First-principles data

- niobium diboride (P63/mmc, No. 194): SCAN theoretical band-gap energy 0.00 eV; vs observed: NbB2 (P6/mmm): band gap 0 eV (a metal, no gap)
- Ti3RuZn2 (P4/mmm), +3% uniaxial strain along [001], other dimensions held: HSE06 theoretical band-gap energy 0.00 eV